First-principles data

monoclinic Cs2Pb2Te3 (space group C2/c) by r2SCAN+rVV10 => computed bandgap energy 0.96 eV
monoclinic Ga24TiGe5O48 (space group P2/m), start: r²SCAN by GW (G0W0 from r2SCAN) => computed bandgap energy 5.22 eV
cubic RuO4 by an optimally tuned hybrid with spin-orbit coupling => computed bandgap energy 4.44 eV
trigonal Er2SiBr2 (space group P-3m1) by DFT-HSE06 (remark: 4f levels left out) => computed bandgap energy 0.26 eV
BiCuP2S6 (space group R-3) by DD-r2SCANH with spin-orbit coupling => computed bandgap energy 2.31 eV
monoclinic Ga2S3 (space group Cc) by evGW0 => computed bandgap energy 3.55 eV; vs measured: band gap 3.4 eV
tetragonal KAg2PS4 (space group I-42m) by r2SCAN+rVV10 => computed bandgap energy 1.51 eV; vs measured: optical gap 2.92 eV (at an unstated temperature, from a Tauc plot)
orthorhombic Y6AgS4 (space group Cmcm) by DFT-HSE06 => computed bandgap energy 0.00 eV
Sr3AgZr4(AsO4)8 (space group P1) by r2SCANh => computed bandgap energy 1.49 eV
BiIn3S6 (space group P21/m) by DFT-HSE06 => computed bandgap energy 2.33 eV
triclinic Sr7NiRh8Te8O48 (space group P1) by DFT-r2SCAN => computed bandgap energy 0.23 eV
orthorhombic CaCu2Si (space group Pnma) by DFT-r2SCAN => computed bandgap energy 0.00 eV
calcite-type InBO3 by r2SCAN+rVV10 => computed bandgap energy 3.62 eV; vs measured: band gap 5.3 eV (calcite type, powder)
orthorhombic W3Cr5 (space group Amm2) by DFT-r2SCAN => computed bandgap energy 0.00 eV
triclinic Rb2Se2O5 (space group P1) by DFT-HSE06 => computed bandgap energy 4.88 eV
rhombohedral Li2MoO4 (space group R-3) by DFT-HSE06 => computed bandgap energy 5.95 eV
orthorhombic Ba3SiI2 (space group Fddd) by DFT-HSE06 => computed bandgap energy 0.58 eV
monoclinic Sr2Cu2ThS5 (space group C2/m) by DFT-HSE06 => computed bandgap energy 1.90 eV
Sn2SiS6 (space group Ibam) by DFT-HSE06 => computed bandgap energy 2.70 eV
tetragonal ordered ZnSe0.8S0.2 (space group I-4) by r2SCAN+rVV10 => computed bandgap energy 2.03 eV; vs measured: ZnSe0.8S0.2 (P63mc): band gap 2.84 eV (nanostructure, UV-vis absorption edge)
NaLiO (space group P4/nmm) by DFT-HSE06 => computed bandgap energy 5.10 eV
tetragonal SrZnAsF (space group P4/nmm) by G0W0 with spin-orbit coupling => computed bandgap energy 1.76 eV
monoclinic MgZn2Te3 (space group Cc) by DD-r2SCANH with spin-orbit coupling => computed bandgap energy 2.73 eV
bixbyite Sc2O3 by DFT-HSE06 => computed bandgap energy 5.69 eV; vs measured: band gap 6.3 eV
trigonal ordered Ga0.5Al0.5N (space group P3m1) by DFT-HSE06 => computed bandgap energy 4.20 eV
triclinic Nb16Be24Si8Br (space group P1), non-spin-polarized by DFT-r2SCAN => computed bandgap energy 0.00 eV
orthorhombic K2SnO3 (space group Pnma) by DFT-r2SCAN => computed bandgap energy 2.91 eV
tetragonal CuMg2AlSe4 (space group I-4) by DFT-r2SCAN => computed bandgap energy 1.97 eV
rhombohedral Sr3MoO6 (space group R-3) by r2SCAN+rVV10 => computed bandgap energy 2.90 eV
rhombohedral CdAlSbSe (space group R3m) by HSE06+D3 => computed bandgap energy 1.36 eV
CaGa2P2 (space group P63/mmc) by evGW0 => computed bandgap energy 1.10 eV
orthorhombic CuSbS3 (space group Pnma) by DFT-HSE06 => computed bandgap energy 0.00 eV